First-principles data

crystal & space group & case & measured & functional & remark & volume [Å³/atom] \\
\hline
SnSiO4 & C2221 & - & - & PBE & - & 17.4 \\
CdHg3Zn2S6 & P3m1, #156 & - & - & SevenNet-l3i5 (machine-learned potential) & - & 24.6 \\
Ba2TiSnO6 & P4/mmm, #123 & - & - & AM05 & - & 13.3 \\
YSc2In2N5 & R3m, #160 & +1.5% axial strain in the [11-20] direction & - & PET-OMAD-S (machine-learned potential) & - & 12.4 \\
MoBC & P-6m2 & - & - & PET-OMat-S (machine-learned potential) & - & 8.8 \\
Mo6Cu7 & R-3m & +3% biaxial strain in the (0001) plane & - & PBEsol & - & 13.5 \\
Ti4Ta3VC8 & C2/m & -2.4% uniaxial strain along [001] & - & PBE & - & 10.3 \\
LuLaRu6Si4 & P6/mmm, #191 & -3% biaxial strain parallel to (0001) & - & PBEsol & - & 15.4 \\
Y2FeSbO7 & Imma & - & - & PBE+U & - & 12.5 \\
hafnium(IV) oxide & P4_2/nmc, #137 & - & HfO2 (P21/c): volume 11.53 Å³/atom (diffraction) & BLYP & - & 11.8 \\
TaNb2MoC3 & R3m, #160 & - & - & MACE-MPA-0 (machine-learned potential) & - & 12.1 \\
ZrTi4V2N7 & R3m & - & - & GFN1-xTB (tight binding) & - & 8.8 \\
BaPdZnAs2 & C2/m, #12 & - & - & PBE & - & 22.7 \\
Pb2HfTiO6 & Pmm2, #25 & +0.5% biaxial strain parallel to (001) & - & PET-MAD-S 1.6 (machine-learned potential) & - & 13.6 \\
AgSnF6 & P-1 & -1.5% biaxial strain in the (001) plane & unstrained AgSnF6 (P-1): volume 14.73 Å³/atom (diffraction) & PBEsol & - & 13.7 \\
BaSrHfGeO6 & F-43m & - & - & PBEsol & - & 12.6 \\
fluorite-type germanium(IV) oxide & - & - & GeO2 (P42/mnm): volume 9.26 Å³/atom (diffraction) & PBEsol & - & 9.1 \\
Co2RuSi & Fm-3m, #225 & - & - & r2SCAN & doubtful & 12.0 \\
SrSi6N8 & Imm2, #44 & - & volume 11.64 Å³/atom (diffraction) & PBEsol & - & 11.8 \\
Hf3ZrO8 & P-4m2, #115 & -1% biaxial strain parallel to (001) & - & PBE & - & 11.2 \\
GaBP2 & R3m, #160 & +1.6% biaxial strain parallel to (0001) & - & PBEsol+D3(BJ) & - & 16.0 \\
YIn4N5 & R-3m & - & - & PBE & - & 13.6 \\
PbSnSeTe & P4/mmm & -2% biaxial strain in the (001) plane & - & PBEsol & - & 28.9 \\
HfSnSi2O8 & I-4m2 & +1% biaxial strain in the (110) plane & - & MACE-MPA-0 (machine-learned potential) & - & 11.1 \\